Computed values

tungstic oxide (WO3) (space group P-421m, No. 113), at a pressure of 8 GPa
functional: MACE-MPA-0 (machine-learned potential)
volume: 14 Å³/atom
experimental value: WO3 (P21/c) at ambient pressure: volume 13.22 Å³/atom (diffraction)

gallium antimonide (GaSb), +0.8% [001] uniaxial strain
functional: DFT (PBE)
volume: 30 Å³/atom

La1 Mg2 O2 P1 (space group I4/mmm, No. 139)
functional: DFT (PBEsol)
volume: 16 Å³/atom

Janus SnSSe
functional: PET-OMAD-S+D3(BJ) (machine-learned potential)
elastic constant C44: 15.89 GPa

intermetallic HfMoPt8 (space group P-1, No. 2), +2.4% [001] uniaxial strain
functional: DFT (PBEsol)
volume: 15 Å³/atom

Heusler MnRh2Ge
functional: DFT (PBE)
density of states within about 0.2 eV of the Fermi level: 0.502 states/eV per atom
mean Fermi velocity: 3.848 10⁵ m/s
spin polarisation near the Fermi level: 15.44 %
largest spin moment on one atom: 3.696 μB
Drude plasma energy (mean over directions): 4.327 eV
resistivity times mean free path, ρλ (mean over directions): 12.98 10⁻¹⁶ Ω m²

O6 Si2 Sn1 (space group C2, No. 5), (001)-plane biaxial strain: +1.6%, cell clamped out of plane
functional: rigid-ion Morse (force field)
energy relative to the unstrained cell: 1.364 meV/atom
mean in-plane stress, positive in tension: 0.955 GPa

Fe3Co3Ni4 (space group P4mm)
functional: MACE-MPA-0 (machine-learned potential)
remark: without LO-TO splitting
highest zone-center phonon frequency: 254 cm-1

Ag1 B1 Ge1 (space group P63/mmc, No. 194)
functional: PET-OMAD-S (machine-learned potential)
volume: 15 Å³/atom

Cu2InAlO4 (space group Imm2)
functional: DFT (PBE)
formation energy: -1.5 eV/atom

lanthanum lutetium oxide (LaLuO3) (space group P3m1, No. 156), (0001)-plane biaxial strain: +2%, cell clamped out of plane
functional: DFT (PBEsol)
mean distance to the nearest neighbour: 2.286 Å
shortest distance from La to its first shell of neighbours: 2.363 Å
longest distance from La to its first shell of neighbours: 2.637 Å

silver indium oxide (AgInO2) (space group P3m1, No. 156)
functional: DFT-LDA
volume: 15 Å³/atom
experimental value: AgInO2 (R-3m): volume 14.63 Å³/atom (diffraction)

magnesium nitride (MgN2) (space group I4/mmm, No. 139)
functional: PET-MAD-S 1.6 (machine-learned potential)
formation energy: 0.0 eV/atom

calcium zinc oxide (Ca2ZnO3) (space group P-6m2, No. 187)
functional: DFT (PBEsol)
mean electron effective mass: 0.34 m_e

Ge1 Se1 Sn1 Te1 (space group P4/mmm, No. 123)
functional: DFT-LDA
bulk modulus: 58 GPa

intermetallic Y3Fe4Zn4 (space group I-43m, No. 217)
functional: DFT (PBE)
lattice constant a: 7.423 Å